Calculated properties

Formula	Space group	Theory	Formation energy per atom [eV atom⁻¹]	measured
V5PtNa18Cl36	P-1	HSE	-1.78	-
SnBa3O	P63/mmc	r²SCAN+rVV10	-1.65	-
Hf4Ti2TlPbB10	P3m1	r²SCAN	-0.88	-
Sr2SbAs3O12	P-31m	HSE	-1.84	-
Sr2MgSi2	P4/mbm	r²SCAN	-0.38	-
B-Ta2O5	C2/c	r²SCAN+rVV10	-3.13	Ta2O5 (orthorhombic): formation enthalpy -3.032 eV/atom
ZnRe2N4	Pnnm	r²SCAN	-0.17	-
HgCa16Ba7Br48	P-31m	r²SCAN0	-2.37	-
Y2Te3 (diyttrium tritelluride)	R-3m	r²SCAN+D4	-1.62	-
Ni2Mg7CaO10	C2/m	r²SCAN	-2.60	-
SrLi2Br4	Cmc21	r²SCAN	-2.02	-
Rh2AcSi2	P21/c	r²SCAN	-1.07	-
Zr2CO2	P-3m1	r²SCAN	-2.51	-
Al7RuRe5	P4/nmm	GGA-PBEsol	-0.38	-
Zr2Pt2InSb	P-4m2	r²SCAN	-1.10	-
ScNi2	Fd-3m	r²SCAN	-0.49	formation enthalpy -129 kJ/mol (powder, direct synthesis calorimetry)
Pt2K5H2S4O12Cl4F	Cm	r²SCAN	-1.50	-
MgGeV2O8	C2/m	HSE	-2.31	-
Zr24GeO47	P1	r²SCAN	-3.61	-
V3Ca5O13	P-6	r²SCAN+U	-2.98	-
Ca(BF4)2 (calcium tetrafluoroborate)	P4/nnc	r²SCAN	-3.45	-
MgTh2O4Se	P4/mmm	r²SCAN	-3.23	-
1T-cobalt diselenide	-	r²SCAN+rVV10	-0.31	CoSe2 (phase not stated): formation enthalpy -118.4 kJ/mol (298.15 K, direct synthesis calorimetry)
GaCo3FeTi2Ge	R3m	r²SCAN	-0.44	-
MgKBO3	P213	r²SCAN	-2.64	-
Au2Ti3C2Sb	R3m	r²SCAN	-0.64	-
Rh3Al4	Cmmm	r²SCAN	-0.99	-
Mg9Sb2Te6	P-42m	r²SCAN+rVV10	-0.79	-
Ag2AlO2	R-3m	r²SCAN	-1.69	-
Na2SrBi3ReO13	P-3	vdW-DF-cx	-1.51	-
Pt8Sc	I4/mmm	r²SCAN	-0.52	-
Al2Fe3O2N	I-4m2	r²SCAN	-1.38	-